DFT results

When a V<sub>Zn</sub><sup>0</sup> center (site 2 of 3) in Mg<sub>2</sub>Zn<sub>3</sub>S<sub>5</sub> [Cm] (30-atom cell, from the pure elements) is calculated with r²SCAN, the formation energy is 4.84 eV.
We ran PBE+D3(BJ) on a sheet of BiSbTe3 [R3m] (2 layers) and found that its cleavage energy E<sub>cl</sub> is 0.47 J/m².
When a CoNiGeSi(010) slab [Pmc2<sub>1</sub>] (17.7 Å film) is calculated with GGA-PBE, the density of states N(E) averaged over approximately E<sub>F</sub> ± 0.2 eV is 0.377 states/eV per atom.
We ran PBEsol+D3(BJ) on a (110)-oriented film of SnSeS (about 8 Å thick ({100} on the underlying cubic axes)) and found that its EA is 5.14 eV.
We ran rev-vdW-DF2 on BiSb<sub>3</sub>S<sub>3</sub>Te<sub>3</sub> [Cm] and found that its ΔH<sub>f</sub> is -0.28 eV/atom.
When an Ag<sub>2</sub>CeAs<sub>2</sub>(11-20) slab [P-3m1] (8.7 Å film) is calculated with GGA-PBE, the average distance from each atom to its closest neighbor is 2.698 Å, the slab thickness between the outermost nuclei is 6.675 Å and the minimum nearest-neighbour distance is 2.616 Å.
We ran PBEsol+D3 on a V<sub>O</sub><sup>0</sup> center (site 2 of 4) in SnGeSi<sub>2</sub>O<sub>8</sub> [C2] (24-atom cell, from the pure elements) (remark: doubtful: it includes the strain energy of another functional's geometry) and found that its formation energy is 3.82 eV.
When Si substituting for Ge in Mn3Ge [Pm-3m] (25% Si) is calculated with SCAN, the density of states N(E) averaged over approximately E<sub>F</sub> ± 0.4 eV is 0.796 states/eV per atom, the spin polarisation near the Fermi level is -38.14 %, the total magnetic moment per cell is 27.65 Bohr magnetons and the maximum local spin moment is 2.278 Bohr magnetons.
When a neutral C vacancy (next to 3 Hf and 3 W) in Hf2W2C3 [R-3m] (28-atom cell) is calculated with GGA-PBE, the average nearest-neighbor outward relaxation at the defect site is 0.035 Å and the maximum atomic displacement in the host lattice is 0.105 Å.
We ran GGA-PBEsol on a TiCoCuAl(110) slab [P4mm] (9.9 Å film) and found that its WF is 4.33 eV.
When K substituting for Sr in SrPd2PAs [P4mm] (25% K) is calculated with GGA-PBE, the lattice parameter along the a axis is 4.292 Å, the c is 5.312 Å, the average bond length at the dopant site (16 nearest neighbors) is 3.368 Å and the per-atom volume change ΔV/V<sub>0</sub> is -0.020 %.
When a chalcostibite-type CuSbSe<sub>2</sub>(010) slab (10.1 Å film) is calculated with GGA-PBE, the IP is 4.94 eV. When CuSbSe2 (Pnma) is measured, the ionisation energy is 4.88 eV (hydrazine solution-processed film).
We ran LDA on Ni<sub>3</sub>Zn<sub>2</sub>Ga [P4/mmm] and found that its density of states N(E) averaged over approximately E<sub>F</sub> ± 0.2 eV is 0.521 states/eV per atom.
When a PtNiSi<sub>2</sub>(100) slab [Pmn2<sub>1</sub>] (3.5 Å film) is calculated with GGA-PBE, the average distance from each atom to its closest neighbor is 2.248 Å, the slab thickness between the outermost nuclei is 1.781 Å and the minimum nearest-neighbour distance is 2.201 Å.
When a Pd<sub>Cu</sub> center in RbCuHfN<sub>2</sub> [P-4m2] (1 in 6) is calculated with GGA-PBE, the total magnetic moment per cell is 0.930 Bohr magnetons and the maximum local spin moment is 0.276 Bohr magnetons.
We ran PET-OMat-S+D3(BJ) (machine-learned potential) on a V<sub>S</sub><sup>0</sup> center (site 2 of 2) in WSSe [P-6m2] (48-atom cell, from the pure elements) and found that its formation energy is 3.79 eV.
We ran GGA-PBE on a Zn<sub>Mg</sub><sup>0</sup> center in MgZnO<sub>2</sub> [P3m1] (36-atom cell) and found that its computed widest gap in the density of states around E<sub>F</sub> is 1.648 eV and its computed gap between the highest occupied and lowest unoccupied levels is 1.648 eV. As measured, MgZnO2 (alloy, P63mc) has a band gap of 4.5 eV (film).
We ran r²SCAN on a Nb<sub>Zr</sub> center (site 2 of 2) in HfZr<sub>3</sub>O<sub>8</sub> [Pmm2] (1 in 12) (remark: doubtful: it includes the strain energy of another functional's geometry) and found that its ΔE<sub>sub</sub> is 3.32 eV.
We ran r²SCAN on Heusler NbRu<sub>2</sub>Al (remark: doubtful: it includes the strain energy of another functional's geometry) and found that its ΔH<sub>f</sub> is -0.72 eV/atom.
We ran GGA-PBEsol on the (100) surface of Mg4ZnO5 [C2/m] (17.2 Å film) and found that its average distance from each atom to its closest neighbor is 2.025 Å, its slab thickness between the outermost nuclei is 16.23 Å and its minimum nearest-neighbour distance is 1.866 Å.
We ran GGA-PBE on a Li<sub>2</sub>HfN<sub>2</sub>(10-11) slab [P-3m1] (7.5 Å film) and found that its specific surface energy is 1.98 J/m².
We ran PET-MAD-S 1.6 (machine-learned potential) on AlHfN<sub>2</sub>F [P-6m2] and found that its ΔH<sub>f</sub> is -1.82 eV/atom.
We ran MACE-MPA-0 (machine-learned potential) on HfNb<sub>2</sub>CN<sub>2</sub> [P-3m1] and found that its lowest zone-center optical phonon frequency (negative if imaginary) is 76.70 1/cm.
We ran GGA-PBE on a ZnSnN<sub>2</sub>(100) slab [Pca2<sub>1</sub>] (11.8 Å film) and found that its EA is 4.95 eV.
We ran GGA-PBEsol on a TiTaAl<sub>6</sub>(010) slab [C2/m] (7.6 Å film) and found that its computed band-gap energy is 0.00 eV.
When the (10-10) surface of wurtzite ZnS [P63mc] (13.3 Å film) is calculated with LDA, the IP is 6.29 eV. When ZnS (phase not stated) is measured, the ionisation energy is 7.6 eV.
We ran GGA-PBEsol on a Mg<sub>Co</sub> center in 2H-AgCoO<sub>2</sub> (1 in 8) and found that its lattice parameter along the a axis is 2.864 Å, its c is 12.18 Å, its average bond length at the dopant site (6 nearest neighbors) is 2.006 Å and its per-atom volume change ΔV/V<sub>0</sub> is 1.142 %.
We ran revPBE on a rock-salt ScBi(110) slab [Fm-3m] (10.5 Å film) (remark: doubtful: it includes the strain energy of another functional's geometry) and found that its specific surface energy is 0.80 J/m².
When a sheet of Bi2Sb4Te5Se4 is calculated with GGA-PBE (remark: doubtful: it includes the strain energy of another functional's geometry), the mixing enthalpy ΔH<sub>mix</sub> with respect to Bi<sub>2</sub>Sb<sub>4</sub>Te<sub>9</sub> and Bi<sub>2</sub>Sb<sub>4</sub>Se<sub>9</sub> in the same 2D structure is 11.72 meV per atom.
We ran PET-MAD-S 1.6 (machine-learned potential) on SiGe<sub>4</sub>C<sub>7</sub> [Cm] and found that its Voigt–Reuss–Hill shear modulus is 60.58 GPa, its Hill-averaged Young's modulus is 155.8 GPa, its maximum zone-centre vibrational frequency of the computational cell is 1586 1/cm, its Poisson's ratio (Hill) is 0.286, its longitudinal sound velocity v<sub>l</sub> (polycrystalline) is 6.615 km/s and its polycrystalline shear wave velocity is 3.621 km/s.
We ran HSE on a V<sub>Se</sub><sup>0</sup> center in Sc<sub>2</sub>MnSe<sub>4</sub> [Fd-3m] (28-atom cell) (remark: doubtful: the moment doesn't fit the electron count, so bands are partly filled on this k-mesh) and found that its computed widest gap in the density of states around E<sub>F</sub> is 1.592 eV, its computed gap between the highest occupied and lowest unoccupied levels is 0.000 eV, its total magnetic moment per cell is 18.5 Bohr magnetons and its maximum local spin moment is 4.475 Bohr magnetons.
We ran r²SCAN+D3(BJ) on a V<sub>Cd</sub><sup>0</sup> center (site 2 of 6) in Cd<sub>6</sub>SSe<sub>5</sub> [Cm] (24-atom cell) (remark: doubtful: the moment doesn't fit the electron count, so bands are partly filled on this k-mesh) and found that its total magnetic moment per cell is 1.608 Bohr magnetons and its maximum local spin moment is 0.245 Bohr magnetons.